Pd4CuAuSn4 (space group C2/m)
functional: PBEsol
N(E) within ~0.4 eV of EF: 0.299 states/eV per atom
shear modulus (VRH average): 30.15 GPa
isotropic Young's modulus in the Voigt–Reuss–Hill (VRH) scheme: 83.37 GPa
largest normal-mode wavenumber at the simulation cell's Brillouin-zone center: 186.9 cm⁻¹
enthalpy of mixing ΔH_mix from the P-3m1 end members Pd2AuSn2 and Pd2CuSn2: 3.310 meV per atom
Poisson's ratio (Voigt–Reuss–Hill average): 0.383

Y3SnC (space group Pm-3m, cubic)
functional: PBEsol
N(E) within ~0.4 eV of EF: 0.410 states/eV per atom

In5GaS8 (space group I-4)
functional: HISS
N(E) within ~0.4 eV of EF: 0.216 states/eV per atom

cubic perovskite strontium ferrate(IV) (space group Pm-3m, cubic)
functional: PBEsol
N(E) within ~0.4 eV of EF: 0.240 states/eV per atom
spin polarisation in the vicinity of the Fermi level: -33.45 %
highest spin moment of any atom: 2.676 μ_B
measured: ordered moment = 2.96 μB (cubic perovskite, single crystal, for Fe, 2 K, single-crystal neutron diffraction)

Al2SbAs (space group P4/mmm)
functional: rev-vdW-DF2
N(E) within ~0.4 eV of EF: 0.463 states/eV per atom
largest normal-mode wavenumber at the simulation cell's Brillouin-zone center: 269.3 cm⁻¹

Ca3LaPd2Zn4 (space group C2, monoclinic)
functional: r2SCAN
N(E) within ~0.4 eV of EF: 0.509 states/eV per atom
shear modulus (VRH average): 22.95 GPa
isotropic Young's modulus in the Voigt–Reuss–Hill (VRH) scheme: 60.59 GPa
largest normal-mode wavenumber at the simulation cell's Brillouin-zone center: 237.7 cm⁻¹
enthalpy of mixing ΔH_mix from the Immm end members Ca2PdZn2 and La2PdZn2: 4.701 meV per atom
Poisson's ratio (Voigt–Reuss–Hill average): 0.320

SrYAu2Zn2 (space group C2/m)
functional: AM05
N(E) within ~0.4 eV of EF: 0.647 states/eV per atom

Zr3TaSi4Te4 (space group I4mm, tetragonal)
functional: r2SCAN+D3(BJ)
N(E) within ~0.4 eV of EF: 0.272 states/eV per atom
largest normal-mode wavenumber at the simulation cell's Brillouin-zone center: 368.4 cm⁻¹

SrCdAl4 (space group Cmmm, orthorhombic)
functional: BEEF-vdW
N(E) within ~0.4 eV of EF: 0.466 states/eV per atom

YLu3Zr2P6 (space group Amm2, orthorhombic), under biaxial strain of +1.5% in the (010) plane
functional: r2SCAN
N(E) within ~0.4 eV of EF: 0.261 states/eV per atom
elastic strain energy: 7.810 meV per atom
⟨σ∥⟩ (tension positive): 3.945 GPa

Ti3NiCu8 (space group P-3m1, trigonal)
functional: HSEsol
N(E) within ~0.4 eV of EF: 0.527 states/eV per atom

HfZrAsN (space group R3m)
functional: PBEsol
N(E) within ~0.4 eV of EF: 0.130 states/eV per atom
largest normal-mode wavenumber at the simulation cell's Brillouin-zone center: 495.2 cm⁻¹

Ba3Ti2S6 (space group I4/mmm), -1% biaxial strain in the (001) plane
functional: rev-vdW-DF2
N(E) within ~0.4 eV of EF: 0.626 states/eV per atom
spin polarisation in the vicinity of the Fermi level: 7.80 %
highest spin moment of any atom: 0.103 μ_B

YAlGe (space group P21/m, monoclinic)
functional: r2SCAN
N(E) within ~0.4 eV of EF: 0.278 states/eV per atom
largest normal-mode wavenumber at the simulation cell's Brillouin-zone center: 306.9 cm⁻¹

Fe6BGe2 (space group P-62m)
functional: HISS
remark: doubtful: the cell isn't fully relaxed
N(E) within ~0.4 eV of EF: 0.247 states/eV per atom
spin polarisation in the vicinity of the Fermi level: 8.87 %
highest spin moment of any atom: 3.078 μ_B

Ta2NbS6 (space group Cm, monoclinic)
functional: optPBE-vdW
N(E) within ~0.4 eV of EF: 0.673 states/eV per atom
largest normal-mode wavenumber at the simulation cell's Brillouin-zone center: 383.0 cm⁻¹
enthalpy of mixing ΔH_mix from the R3m end members TaS2 and NbS2: -1.203 meV per atom

V2Ni (space group C2/m, monoclinic)
functional: r2SCAN
N(E) within ~0.4 eV of EF: 0.998 states/eV per atom
largest normal-mode wavenumber at the simulation cell's Brillouin-zone center: 329.9 cm⁻¹

BaLaAu4 (space group Cmmm, orthorhombic)
functional: r2SCAN
N(E) within ~0.4 eV of EF: 0.563 states/eV per atom

Ca3NbSn2O9 (space group P-3m1)
functional: HSE06
remark: doubtful: the run may have ended in a false, metastable or unconverged electronic or spin state
N(E) within ~0.4 eV of EF: 0.199 states/eV per atom

La2CuAuZn4SnGe (space group Amm2, orthorhombic)
functional: WC
N(E) within ~0.4 eV of EF: 0.405 states/eV per atom

ordered W0.4Mo0.6 (space group Fmmm, orthorhombic)
functional: optB86b-vdW
N(E) within ~0.4 eV of EF: 0.580 states/eV per atom

InSnBi (space group F-43m, cubic)
functional: r2SCAN
remark: doubtful
N(E) within ~0.4 eV of EF: 0.434 states/eV per atom

Hf2SSeTe2 (space group P3m1, trigonal)
functional: HSE06+D3(BJ)
N(E) within ~0.4 eV of EF: 0.166 states/eV per atom

FeAl2 (space group Fmmm, orthorhombic)
functional: HSE06
N(E) within ~0.4 eV of EF: 0.232 states/eV per atom
highest spin moment of any atom: 2.566 μ_B

Al6AsPS4 (space group C2/m), on the lattice of Sc6AsPS4
functional: SOGGA11
N(E) within ~0.4 eV of EF: 0.295 states/eV per atom

Ag10PtAu (space group Fmmm, orthorhombic)
functional: r2SCAN
N(E) within ~0.4 eV of EF: 0.264 states/eV per atom
largest normal-mode wavenumber at the simulation cell's Brillouin-zone center: 167.2 cm⁻¹
enthalpy of mixing ΔH_mix from the Pmmm end members Ag5Pt and Ag5Au: -3.158 meV per atom

InGaAl2Sb4 (space group C2/m, monoclinic)
functional: WC
N(E) within ~0.4 eV of EF: 0.517 states/eV per atom

La3Bi6SbAs2 (space group C2/m, monoclinic), under biaxial strain of +1% in the (010) plane
functional: optB88-vdW
N(E) within ~0.4 eV of EF: 0.602 states/eV per atom

Mn2FePb (space group P4/mmm)
functional: PBEsol+SOC
N(E) within ~0.4 eV of EF: 0.904 states/eV per atom
highest spin moment of any atom: 2.877 μ_B
maximum on-site orbital magnetic moment (absolute value): 0.058 μ_B

Hf2SnVSe8 (space group P3m1, trigonal)
functional: vdW-DF-cx
N(E) within ~0.4 eV of EF: 0.315 states/eV per atom
spin polarisation in the vicinity of the Fermi level: 60.58 %
highest spin moment of any atom: 1.348 μ_B

In2B6N5P3 (space group P3m1, trigonal)
functional: GFN1-xTB (tight binding)
N(E) within ~0.4 eV of EF: 0.163 states/eV per atom

Ti2NbMoN2 (space group P4mm, tetragonal)
functional: AM05
N(E) within ~0.4 eV of EF: 0.541 states/eV per atom